{"compound": "CCdN2", "space_group": "No. 166", "method": "r2SCAN+rVV10", "static dielectric constant": 10.6}
{"compound": "BaGa2O3S", "space_group": "No. 44", "method": "r²SCAN", "static dielectric constant": 11.8}
{"compound": "KAcO2", "space_group": "R-3m", "method": "r2SCAN+rVV10", "static dielectric constant": 15.6}
{"compound": "LuIn2F9", "space_group": "C2/c", "method": "r²SCAN", "static dielectric constant": 5.0}
{"compound": "As2ClO4Y", "space_group": "No. 13", "method": "r2SCAN+D4", "static dielectric constant": 21.3}
{"compound": "Hf2S6Zr", "space_group": "No. 12", "method": "r²SCAN", "static dielectric constant": 26.5}
{"compound": "C2N4Th", "space_group": "No. 139", "method": "r2SCAN+D4", "static dielectric constant": 14.4}
{"compound": "CuSCN", "space_group": "P63mc", "method": "r²SCAN", "static dielectric constant": 5.3}
{"compound": "ordered Mg0.5Cd0.5F2", "space_group": "No. 36", "method": "r²SCAN", "static dielectric constant": 11.6}
{"compound": "BaNa2S4Sn", "space_group": "No. 122", "method": "r²SCAN", "static dielectric constant": 10.9}
{"compound": "O4SeTe", "space_group": "No. 4", "method": "HSE06+D3", "static dielectric constant": 23.7}
{"compound": "AgNbO3", "space_group": "No. 12", "method": "r²SCAN", "static dielectric constant": 13.9, "measured": "AgNbO3 (Pbcm): static permittivity = 120 (powder, dielectric measurement at 1 MHz)"}
{"compound": "B16Ba7O31", "space_group": "No. 5", "method": "r²SCAN", "static dielectric constant": 6.4}
{"compound": "K2Te2", "space_group": "No. 189", "method": "r2SCAN+rVV10", "static dielectric constant": 6.2}
{"compound": "LuOF", "space_group": "R-3m", "method": "r2SCAN+rVV10", "static dielectric constant": 9.6}
{"compound": "YBiF6", "space_group": "Amm2", "method": "r²SCAN", "static dielectric constant": 23.2}
{"compound": "BaO8Re2", "space_group": "No. 148", "method": "r²SCAN", "static dielectric constant": 4.4}
{"compound": "K2Lu2HfO6", "space_group": "C2/m", "method": "r2SCAN+rVV10", "static dielectric constant": 12.2}
{"compound": "CsO2Tl", "space_group": "No. 166", "method": "r²SCAN", "static dielectric constant": 5.2}
{"compound": "Be4K3O18P5", "space_group": "No. 18", "method": "r2SCAN+rVV10", "static dielectric constant": 6.4}
{"compound": "HfLi2Se3", "space_group": "No. 12", "method": "r²SCAN", "static dielectric constant": 24.2}
{"compound": "GeO4Ti", "space_group": "No. 31", "method": "r²SCAN", "static dielectric constant": 53.6}
{"compound": "F6LuRh", "space_group": "No. 148", "method": "r²SCAN", "static dielectric constant": 5.7}
{"compound": "F4NaSc", "space_group": "No. 9", "method": "r²SCAN", "static dielectric constant": 8.9}
{"compound": "InIrLiNb", "space_group": "No. 216", "method": "r²SCAN", "static dielectric constant": 38.1}
{"compound": "pyrochlore Ge2Lu2O7", "space_group": "No. 227", "method": "r²SCAN", "static dielectric constant": 18.4}
{"compound": "CaF4Pb", "space_group": "No. 227", "method": "HSE06", "static dielectric constant": 18.0}
{"compound": "BeBr3Rb", "space_group": "No. 71", "method": "r2SCAN+rVV10", "static dielectric constant": 5.8}
{"compound": "O7P2Si", "space_group": "No. 176", "method": "r²SCAN", "static dielectric constant": 5.8}
{"compound": "β-In2S3", "method": "r2SCAN+rVV10", "static dielectric constant": 12.3, "measured": "static permittivity = 13.5"}
{"compound": "ordered Rb0.5Na0.5Br", "space_group": "No. 227", "method": "r2SCAN+rVV10", "static dielectric constant": 5.3}
{"compound": "AgCaSb", "space_group": "No. 62", "method": "r²SCAN", "static dielectric constant": 20.3}